DFT results

compound, symmetry, system, functional, remark, result, measured
HgAsP, R3m, -, DFT-HSE06, doubtful: it includes the strain energy of another functional's geometry, formation energy from the elements 0.05 eV atom⁻¹, -
CoIr₂PdGe₄, Pm, -, DFT-PBEsol, -, "near-Fermi-level density of states (DOS, window half-width ≈ 0.4 eV) 0.410 states/eV per atom", -
Ti₄GeBCP, P6̄m2, "superlattice, 2/2 stacking", DFT (LDA), doubtful: it includes the strain energy of another functional's geometry, formation energy from the elements -0.85 eV atom⁻¹, -
Cr₃Mo₃Si₂, R3̄, "superlattice, 2/2 stacking", DFT-PBEsol, -, "near-Fermi-level density of states (DOS, window half-width ≈ 0.4 eV) 0.618 states/eV per atom", -
rock-salt cadmium sulphide, -, -, DFT-r2SCAN, -, volume 20.3 Å3/atom, CdS (F-43m): volume = 24.81 Å³/atom (diffraction)
B2AsP, P-4m2, 2 + 2 superlattice, MACE-MPA-0 (machine-learned potential), -, volume 12.7 Å3/atom, -
ordered Ta₀.₅Nb₀.₅B₂, P6/mmm, "superlattice, 2/2 stacking", BEEF-vdW, -, C33 433.9 GPa; C44 217.6 GPa; Poisson's ratio from the Hill-averaged bulk and shear moduli 0.223; polycrystalline longitudinal elastic wave velocity v_l 7.729 km s⁻¹; S-wave velocity of the polycrystalline material 4.618 km s⁻¹; θ_D^el 724.8 K, -
Mn₂FeIr₂CoAlGa, Pmm2, "superlattice, 1/1 stacking", DFT (LDA), -, largest atomic spin magnetic moment 2.940 Bohr magnetons, -
TaIr₂, Cmmm, -, DFT-PBEsol, -, formation energy from the elements -0.66 eV atom⁻¹, -
Ti₄CO₂N, P4/mmm, "superlattice, 2/2 stacking", DFT-PBEsol, -, volume 9.5 Å3/atom, -
MoWRhCo, Pmmm, "superlattice, 2/2 stacking", r2SCAN+rVV10, -, formation energy from the elements 0.01 eV atom⁻¹, -
Fe₃AlSiGe, Pmma, "superlattice, 2/2 stacking", TASK, -, "near-Fermi-level density of states (DOS, window half-width ≈ 0.4 eV) 0.562 states/eV per atom", -
ordered InBr₀.₅Cl₀.₅, P4/mmm, "superlattice, 1/1 stacking", DFT (LDA), -, volume 30.8 Å3/atom, -
Ag2BiSb, Pmma, 1 + 1 superlattice, DFT-r2SCAN, -, volume 23.8 Å3/atom, -
Zr4CoRh, P4/mmm, 1 + 1 superlattice, WC, -, "near-Fermi-level density of states (DOS, window half-width ≈ 0.4 eV) 1.007 states/eV per atom; spin polarization near E_F -4.48 %; largest atomic spin magnetic moment 0.789 Bohr magnetons", -
La₂MgPb, Fm3̄m, -, DFT-HSE06, -, computed band-gap energy 0.00 eV, -